Computed values

With DFT-LDA, we obtain for PtBi2 (space group I4/mmm, #139) ((001) in-plane biaxial strain of +2%, no out-of-plane cell relaxation) a calculated band-gap energy of 0.0 eV. In the lab, unstrained PtBi2 (β, Pa-3) shows a band gap of 0 eV (a metal, no gap).

With HSE06 hybrid DFT, we obtain for CsK3Cl4 (space group Pm-3m, #221) a calculated band-gap energy of 5.8 eV.

With r2SCAN meta-GGA, we obtain for LaFe3Si2 (space group P6/mmm) (spins alternating (0001) planes) a calculated band-gap energy of 0.0 eV.

Calculations on Hf2ZrTiO8 (space group P-42m) with revTPSS yield a calculated band-gap energy of 3.5 eV.

With HSE06 hybrid DFT, we obtain for YLuSi2O7 (space group C2/m, #12) (remark: doubtful) a calculated band-gap energy of 4.8 eV.

With r2SCAN meta-GGA, we obtain for PtAu4 (space group Im-3m, #229) (using the PtHg4 cell parameters) a calculated band-gap energy of 0.0 eV.

Calculations on Pb2Hg3Se5 (space group I-4m2) with DFT (PBEsol) yield a calculated band-gap energy of 0.4 eV.

Calculations on ScNbO4 (space group Cmmm) (+1.5% uniaxial strain along [100]) with HSE06 hybrid DFT yield a calculated band-gap energy of 3.4 eV. As measured, unstrained ScNbO4 (monoclinic wolframite-type, P2/c) has a band gap of 4.8 eV (powder, UV-vis diffuse reflectance).

Calculations on HfZr3O8 (space group Amm2, #38) with PBE0@PBE yield a calculated band-gap energy of 6.9 eV.

With rev-vdW-DF2, we obtain for Sn2PtSe6 (space group P-3m1) (at 3 GPa) a calculated band-gap energy of 0.0 eV.

Calculations on scheelite-type NaO4I (at a pressure of 3 GPa) with DFT-LDA yield a calculated band-gap energy of 1.0 eV.

With DFT (PBEsol), we obtain for YSc2InN4 (space group I4/mmm, #139) (-0.8% strain applied along the [110] axis) a calculated band-gap energy of 0.6 eV.